Simulation summary

orthorhombic BeZnS2 in Pmn2_1 / r2SCAN-L / atomic volume 16.8 Å^3/atom
orthorhombic LuSF in Cmcm / PET-MAD-S 1.6 (machine-learned potential) / atomic volume 16.0 Å^3/atom; vs experiment: LuSF (R-3m): volume = 18.72 Å³/atom (diffraction)
tetragonal NaLaVO4 in P4/nmm, -2.25% [001] uniaxial strain / PBEsol (remark: not the ground state; without LO-TO splitting) / maximum zone-center phonon frequency (no LO-TO splitting) 895 cm-1
trigonal BiGaSO6 in P312 / HLE17 / hole conductivity effective mass (directional harmonic mean) 0.726 m_0
cubic MgLu3O in Pm-3m / r2SCAN (remark: without LO-TO splitting) / maximum zone-center phonon frequency (no LO-TO splitting) 377 cm-1
tetragonal YHf2TaO8 in I-4m2, fixed YGe2TaO8 cell / r2SCAN / computed E_gap 3.99 eV
tetragonal BaScSiF in P4/nmm, +1.5% biaxial strain in (100), no Poisson relaxation / HISS / computed direct band gap 1.583 eV / total energy per atom referenced to zero strain 3.638 meV atom⁻¹ / average in-plane normal stress (+ tensile, − compressive) 1.500 GPa
WTiPd4 in P4/mmm / WC / electronic DOS in a window of about ±0.2 eV centered on the Fermi energy 0.826 states/eV per atom
orthorhombic SrZn2Al2 in Fmmm / PET-OMAD-S (machine-learned potential) / atomic volume 19.9 Å^3/atom
rhombohedral CdTlPSe in R3m / GAM / G_VRH 19.41 GPa / E_Hill 49.76 GPa / C11 69.42 GPa / C12 24.53 GPa / C13 20.16 GPa / C33 74.12 GPa
tetragonal bismuth oxyselenide in I4/mmm, under biaxial strain of +3% in the (100) plane / PET-OMat-S (machine-learned potential) / total energy per atom referenced to zero strain 12.59 meV atom⁻¹ / average in-plane normal stress (+ tensile, − compressive) 3.421 GPa
monoclinic MnPt2Ni2 in C2/m / r2SCAN (remark: not the ground state) / electronic DOS in a window of about ±0.2 eV centered on the Fermi energy 0.733 states/eV per atom / spin polarisation in the vicinity of the Fermi level -53.68 % / maximum site-projected spin moment 3.950 μ_B